BaAu2Ga2 (I4/mmm, #139) by PET-OMat-S (machine-learned potential) => cell volume per atom 24.0 Å3/atom
plumboselite (Pb3SeO5) (Cmc21), sheet, 1 layer by r²SCAN+rVV10 => calculated energy band gap 3.56 eV
Fe2Co4CGe2 (I4/mmm, #139), (1 0 1) face, 8.3 Å film by DFT-PBEsol => ⟨dNN⟩ 1.982 Å, slab thickness between the outermost nuclei 6.604 Å, shortest interatomic distance d_min 1.837 Å
Co3RuNi2Ga6 (I4mm, #107) by PET-OMat-S (machine-learned potential) => Debye temperature (elastic) 365.4 K
TaSn2Pt2Se10 (P-3m1, #164), neutral tantalum on the tin site (TaSn), 45-atom cell by optB88-vdW => electronic DOS in a window of about ±0.4 eV centered on the Fermi energy 0.249 states/eV per atom
SrRuGe3 (P6_3/mmc, #194), (11-20) face, 6.1 Å film by DFT (r2SCAN) => surface energy 0.69 J m-2
AlN (P4_2/mnm, #136), gallium on the aluminum site (GaAl), 1 in 32 by DFT (LDA) (remark: doubtful: it includes the strain energy of another functional's geometry) => energy of substitution 2.05 eV
L21 MnIr2Ga, chromium on the manganese site (CrMn), 1 in 8 by DFT (r2SCAN) => electronic DOS in a window of about ±0.4 eV centered on the Fermi energy 0.446 states/eV per atom, spin polarization near EF 83.14 %, total spin magnetic moment of the cell 31.81 μ_B, largest local spin magnetic moment μ_spin 3.787 μ_B
Si2GeSn (Fmm2, #42), (1 0 0) face, 12.1 Å film, hydrogen-capped by DFT-PBEsol => ionisation energy 4.46 eV
BaMnPF (P4/nmm, #129) by DFT-PBEsol => a-axis lattice constant 3.947 Å, c-axis lattice parameter 9.342 Å; vs experiment: a = 4.179 Å (powder)
La3Sc3As2S (Cm, #8) by DFT-PBEsol (remark: doubtful: the cells may differ in a second way, such as a distortion that only some of them made, so their differences needn't come from the stated change) => bulk modulus 61 GPa
ZrTaW2C4 (P21/m), (100) surface, 11.9 Å film by BEEF-vdW => E_vac − EF 4.97 eV
Zr4TiN5 (R-3m, #166) by PET-OMat-S (machine-learned potential) => bulk modulus 240 GPa
Nb4V2Mo3 (P-3m1, #164), (10-10) face, 15.5 Å film by hybrid DFT (HSE06) (remark: doubtful: it includes the strain energy of another functional's geometry) => surface energy 2.90 J m-2
Sr3SiO5 (P4/ncc), In substituting for Sr (6-fold site), 1 in 12 by DFT (r2SCAN) => energy of substitution 4.57 eV
GeSi3C (R-3m, #166) by HISS (remark: doubtful) => calculated min. direct gap 0.253 eV
Nb2Al3 (C2/m, #12) by PBEsol+DMFT => maximum dynamically screened moment of a d shell in the paramagnetic state 0.079 μ_B, largest instantaneous d-shell moment m_inst 1.733 μ_B, quasiparticle mass enhancement factor m*/mb 1.085
Al6AsSb5 (Cm, #8), phosphorus on the antimony site (PSb) (site 4 of 5), 1 in 30 by optPBE-vdW => calculated widest gap in the density of states around EF 0.972 eV, calculated HOMO-LUMO energy gap ΔEHL 0.972 eV
Y3FeAg (P2_1/m, #11), (0 1 0) face, 3.8 Å film by DFT (r2SCAN) => E_vac − EF 2.89 eV
Ag2HgGeSe4 (I-42m), (100) surface, 11.8 Å film by HISS+SOC => ionisation energy 6.76 eV
L12 MnNi3, tungsten on the nickel site (WNi), 1 in 24 by DFT (r2SCAN) => electronic DOS in a window of about ±0.4 eV centered on the Fermi energy 0.638 states/eV per atom, spin polarization near EF -22.29 %, largest local spin magnetic moment μ_spin 3.566 μ_B
Ca3Ag2Zn (P4/mmm, #123), (1 0 1) face, 13.8 Å film by DFT (r2SCAN) => electronic DOS in a window of about ±0.2 eV centered on the Fermi energy 0.620 states/eV per atom
Si (Ia-3), Bi substituting for Si, 1.56% Bi by DFT (r2SCAN) => a-axis lattice constant 6.673 Å, avg. dopant–NN distance (4 neighbors) 2.682 Å, lattice volume change on a per-atom basis 1.068 %
PdZn5 (Cmmm, #65), (0 1 0) face, 11.5 Å film by AM05 => E_vac − EF 3.33 eV